Calculated properties

1. Al₄Bi₂O₉ (Pbam), Ge(O) (site 3 of 4), 1 in 18: DD-r²SCANH calculated widest DOS gap near the Fermi level EF 1.652 eV, calculated energy of the lowest unoccupied state relative to the highest occupied state 1.150 eV
2. FeBi2F8 (C2/m), neutral F vacancy (2-fold site), 33-atom cell: HISS (remark: doubtful) calculated widest DOS gap near the Fermi level EF 2.327 eV
3. K2LaO6I (Fm-3m), neutral I vacancy, 40-atom cell: LDA calculated widest DOS gap near the Fermi level EF 1.847 eV, calculated energy of the lowest unoccupied state relative to the highest occupied state 0.000 eV
4. ordered In₀.₈₇₅Ga₀.₁₂₅Te₀.₅Se₀.₅ (Pm), S(Te) (site 1 of 4), 1 in 8: HISS calculated widest DOS gap near the Fermi level EF 1.171 eV, calculated energy of the lowest unoccupied state relative to the highest occupied state 1.171 eV
5. lonsdaleite silicon: r²SCANh calculated widest DOS gap near the Fermi level EF 1.110 eV, calculated energy of the lowest unoccupied state relative to the highest occupied state 1.110 eV; vs experiment: band gap = 1.2 eV (4-layer polytype, optical transmission)
6. SrPb2Ti3O9 (Pm), neutral Pb vacancy (site 1 of 2), 30-atom cell: GW (G0W0 from HSE06) calculated widest DOS gap near the Fermi level EF 2.088 eV, calculated energy of the lowest unoccupied state relative to the highest occupied state 2.088 eV
7. Mg3BN3 (P4/mmm), Zn substituting for B, 1 in 8: HSE06 (remark: doubtful: a hybrid seldom loses a moment, so this one has probably kept a false state from its start) calculated widest DOS gap near the Fermi level EF 1.640 eV, calculated energy of the lowest unoccupied state relative to the highest occupied state 0.000 eV, total spin moment per cell 0.000 μ_B, maximum local spin moment 0.000 μ_B
8. MnAg₂F₆ (C2/m), O(F) (site 2 of 2), 8.33% O: PBEsol calculated widest DOS gap near the Fermi level EF 0.768 eV, calculated energy of the lowest unoccupied state relative to the highest occupied state 0.054 eV
9. NaInSe2 (R-3m), Hg substituting for In, 1 in 7: LAK calculated widest DOS gap near the Fermi level EF 1.407 eV, calculated energy of the lowest unoccupied state relative to the highest occupied state 0.000 eV
10. In₄TlI₅ (Immm), neutral Va(In) (site 2 of 2), 30-atom cell: vdW-DF-C09 calculated widest DOS gap near the Fermi level EF 1.504 eV, calculated energy of the lowest unoccupied state relative to the highest occupied state 0.000 eV
11. RhYH₆ (R3̄m), La(Y), 1 in 8: GW (G0W0 from r²SCAN) calculated widest DOS gap near the Fermi level EF 2.623 eV, calculated energy of the lowest unoccupied state relative to the highest occupied state 2.623 eV
12. OsFrF₆ (R3̄): DD-r²SCANH calculated widest DOS gap near the Fermi level EF 7.155 eV, calculated energy of the lowest unoccupied state relative to the highest occupied state 7.155 eV, maximum local spin moment 1.845 μ_B
13. Cd₂MgSSe₂ (Cmc2₁), Te(Se), 1 in 12: PBEsol calculated widest DOS gap near the Fermi level EF 1.307 eV, calculated energy of the lowest unoccupied state relative to the highest occupied state 1.307 eV
14. TiMg₆O₈ (Fm3̄m), Ga(Mg), 1 in 24: HSE06 calculated widest DOS gap near the Fermi level EF 4.367 eV, calculated energy of the lowest unoccupied state relative to the highest occupied state 0.133 eV, total spin moment per cell 1 μ_B, maximum local spin moment 0.363 μ_B
15. GeSi₅ (P6̄m2), neutral Si(Ge), 48-atom cell: DD-RSH-CAM calculated widest DOS gap near the Fermi level EF 0.835 eV, calculated energy of the lowest unoccupied state relative to the highest occupied state 0.835 eV
16. nickel tungstate (P2/c), Al(W), 25% Al: r²SCAN (remark: not the ground state) calculated widest DOS gap near the Fermi level EF 0.244 eV, calculated energy of the lowest unoccupied state relative to the highest occupied state 0.000 eV; vs experiment: undoped NiWO4 (wolframite, P2/c): band gap = 2.97 eV